r2SCAN run on Be2Hg3Se2Te3 in R3m finished: formation energy = -0.24 eV atom⁻¹
PBEsol run on spinel Mg2GeO4 (remark: doubtful) finished: hole effective mass (harmonic mean over directions) = 0.897 m_e
PBE+U run on triclinic V2Ti2SrO9 in P1, No. 1 finished: formation energy = -3.04 eV atom⁻¹
PBEsol run on orthorhombic InGe2Te3 in Immm, No. 71 finished: atomic volume = 26.9 Å^3/atom
r2SCAN run on orthorhombic CuAgNiCo in Pmm2, No. 25, -0.5% uniaxial strain along [001] finished: mean density of states in a window of roughly ±0.2 eV centred on E_F = 0.660 states/eV per atom, Fermi velocity averaged over the Fermi surface = 3.893 10⁵ m/s, spin polarization near E_F = -58.42 %, maximum site-projected spin moment = 2.089 μ_B, orbital moment of the most magnetic element = 0.095 μ_B, strain energy E_s = 0.133 meV atom⁻¹
PBEsol run on monoclinic SnCd6S3Se4 in Cm, No. 8 finished: atomic volume = 21.7 Å^3/atom
PBEsol run on rhombohedral YLi2RbCl6 in R-3, No. 148 finished: VRH shear modulus G = 8.12 GPa, Hill-averaged Young's modulus = 20.82 GPa, elastic constant C11 = 34.09 GPa, elastic constant C12 = 11.11 GPa, elastic constant C13 = 7.79 GPa
OFR2 run on Ti4AlC2S in P-6m2 finished: computed bandgap = 0.00 eV
PBEsol run on Nb2VPt in P42/mmc, spins alternating (110) planes (remark: doubtful) finished: magnetic moment per atom = 0.09 Bohr magnetons per atom
rev-vdW-DF2 run on rhombohedral GeSb2S4 in R3m, No. 160 finished: atomic volume = 23.2 Å^3/atom
r²SCAN+D3(BJ) run on monoclinic OsKOBr4 in C2/m, No. 12, -2.4% uniaxial strain along [001], other dimensions held finished: computed bandgap = 0.00 eV
HSE06 run on monoclinic ZrS2 in P21/m, No. 11, on the lattice of CmS2 finished: mean density of states in a window of roughly ±0.4 eV centred on E_F = 0.218 states/eV per atom
MACE-MPA-0 (machine-learned potential) run on UV2 in Fd-3m, +3% uniaxial strain along [001] finished: softest optical mode frequency at q = 0 (negative if unstable) = 29.93 1/cm
HSE12 run on cubic GaIrNbLi in F-43m, No. 216 finished: average electron effective mass = 0.32 m_e
WC run on tetragonal Fe3Mn in P4/mmm, No. 123 finished: computed bandgap = 0.00 eV
r2SCAN run on InAl3SbAs3 in P3m1, +1% biaxial strain in the (0001) plane finished: atomic volume = 26.2 Å^3/atom
LDA run on thortveitite-type Y2Si2O7 (remark: doubtful: it includes the strain energy of another functional's geometry) finished: formation energy = -3.61 eV atom⁻¹
rMS-RPBEl run on rhombohedral In2AuAg3MgCa in R3m, No. 160, R3m order with 17% unlike pairs finished: computed bandgap = 0.00 eV
r2SCAN run on trigonal Pb4Ni in P3121, No. 152 finished: density ρ = 11.33 g/cm3, ⟨d_NN⟩ = 2.804 Å, unit-cell edge length a = 7.050 Å, lattice constant c = 9.066 Å, average distance from the Pb site to the atoms in its nearest-neighbour shell = 3.075 Å
r²SCAN+SOC run on monoclinic La4SbP2Te in P2/m, No. 10 finished: formation energy = -1.80 eV atom⁻¹
r2SCAN run on cubic ScSrBa2O6 in Fm-3m, No. 225 finished: atomic volume = 17.0 Å^3/atom
PBEsol run on Pb2ZnS2Se in Cmc21 finished: average electron effective mass = 0.37 m_e
HSE06 run on orthorhombic antiperovskite Sr3SiO, +2.25% shear strain between [010] and [001] finished: computed bandgap = 0.84 eV [experimental value: Sr3SiO (Pnma): optical gap = 0.84 eV (from a Tauc plot for a direct gap, at room temperature, by diffuse reflectance, on a pressed powder)]
PBEsol run on hexagonal AlKO2 in P63/mmc, No. 194 finished: average electron effective mass = 0.44 m_e